First-principles data

Compound, Space group, Functional, Remark, Result, experimental value
GaPO4, C2221, DFT-PBEsol, -, calculated minimum direct band gap 4.567 eV, GaPO4 (P3121): band gap 7.1 eV
Cd4HgSTe4, R3m, GAM, -, lowest optical phonon frequency at Γ (imaginary shown as negative) 18.34 cm⁻¹, -
In5N6Sc, P31m, GFN1-xTB (tight binding), without LO-TO splitting, highest-frequency Γ mode without LO–TO splitting 543 cm⁻¹, -
AlHfSc2, P4/mmm, rVV10, -, calculated E_gap 0.00 eV, -
BaF6Ir, R-3m, DFT-PBEsol, -, electronic DOS in a window of about ±0.2 eV centered on the Fermi energy 0.930 states/eV per atom; degree of spin polarisation around EF -97.99 %; Hill-averaged shear modulus GH 19.10 GPa; modulus of elasticity (Hill average) 51.39 GPa; elastic constant C11 80.24 GPa; elastic constant C12 42.88 GPa, -
BInNbTi2, P4/mmm, TM, -, electronic DOS in a window of about ±0.2 eV centered on the Fermi energy 0.716 states/eV per atom, -
CdGeMn2, I4mm, PET-OMat-S (machine-learned potential), without LO-TO splitting, highest-frequency Γ mode without LO–TO splitting 241 cm⁻¹, -
YZrP2, R-3m, WC, -, electronic DOS in a window of about ±0.2 eV centered on the Fermi energy 0.400 states/eV per atom; Fermi velocity averaged over the Fermi surface 6.061 10⁵ m/s, -